Calculated properties

Formula; Space group; System; Theory; Remark; Result; observed
GaSc₃O₆(213̄1) surface; R3̄, rhombohedral; -; DFT (r2SCAN); -; surface energy σ 1.40 J/m²; -
Sb₂Te₂S; R3m, rhombohedral; -; r2SCAN+rVV10; -; mean atomic volume 29.7 A^3/atom; -
Mg2NiO3; C2/m; temperature: 300; Boltzmann equation in PET-OMat, on a structure that the potential relaxed and DFT didn't; without scattering by spins; "average κL at 300 K (MLIP, BTE) 18.88 W/mK; lattice thermal conductivity along the most conductive direction at 300 K from the Boltzmann transport equation with a machine-learned potential 21.00 W/mK; smallest eigenvalue of κ_lat (ML potential, phonon BTE, T = 300 K) 17.79 W/mK; MLIP-based Boltzmann-transport lattice thermal conductivity anisotropy (highest/lowest direction) at 300 K 1.18; isotopically pure mean κL at 300 K (MLIP, BTE) 19.64 W/mK; κ_lat (a axis, 300 K, MLIP-BTE) 20.87 W/mK"; -
AlCo₈Fe₃Mn₄; Pm3̄m, cubic; -; DFT (r2SCAN); -; computed energy gap 0.00 eV; -
Cd₅Si₂As₆; P2₁2₁2₁, orthorhombic; -; r2SCAN+rVV10; -; "mass per unit volume 5.62 g cm⁻³; formation energy with respect to competing phases 100 meV per atom; cohesive energy (E_coh) 2.74 eV atom⁻¹"; -
AlFeCu₂O₄; Pmn2₁, orthorhombic; -; r2SCAN+U; -; computed energy gap 0.98 eV; -
Mn₄CrSiB₂; I4/mcm, tetragonal; -; DFT (r2SCAN); -; magnetization M 1.12 μ_B/atom; Mn4CrSiB2 (alloy, I4/mcm): saturation moment per atom = 0.641 μB (5 K, SQUID magnetometry at 7 T)
ZnHgSi₂As₄; Pc, monoclinic; -; HSEsol; -; computed energy gap 1.57 eV; -
Ba4Ir6O19; I23; wavelength: 633, thickness: 10; DFT (r2SCAN); -; "color coordinate a* 47; CIE b* 0.0; C* value in CIELAB colour space 47; total solar absorptance of a smooth, flat surface 60 %; luminous transmittance in daylight (10 nm film) 88 %; volume-normalized absorption cross-section of a small spherical particle in water, averaged over λ = 400–700 nm 21.3 μm² per μm³"; -
NiAs-type PtSb; P63/mmc; (10-11) surface; DFT (r2SCAN); -; work function φ 4.82 eV; -
Mo₃NaTe₃; P6₃/m, hexagonal; -; r2SCAN, from the optical spectrum; -; plasma frequency of the Drude term 1.59 eV; -
Ta₂MgB₆; R3̄m, rhombohedral; -; phonons alone in r2SCAN, at 300 K; -; mean free path of conduction electrons at 300 K with the r2SCAN meta-GGA 30.2 nm; -
HgNa₂SiO₄; I4̄, tetragonal; -; DFT (r2SCAN); -; enthalpy of formation -1.96 eV atom⁻¹; -
SnCdAg₂Te₄; I4̄, tetragonal; temperature: 600, bands: hse06, carriers: electrons, doping: 19; AMSET without the carriers' screening of phonons (r2SCAN's bands fitted to HSE06's, with spin-orbit coupling); -; "ratio of POP to total scattering rate for electrons in the pristine crystal at T = 600 K 92 %; polar optical phonon scattering rate of electrons in the pure crystal at 600 K 23.9 per ps; thermoelectric power from AMSET for 10¹⁹ electrons/cm³ at 600 K -131 μV/K"; -
ammonium fluoride (NH₄F); P6₃mc, hexagonal; -; rev-vdW-DF2; -; computed energy gap 5.65 eV; -
monoclinic Cu2SiS3; Cc; gap: HSE06, wavelength: 237, period: 100, width: 30, height: 150; r2SCAN with the gap of HSE06, with independent particles; -; "film refractive index at 237 nm 2.65; film extinction coefficient at 237 nm 1.61"; -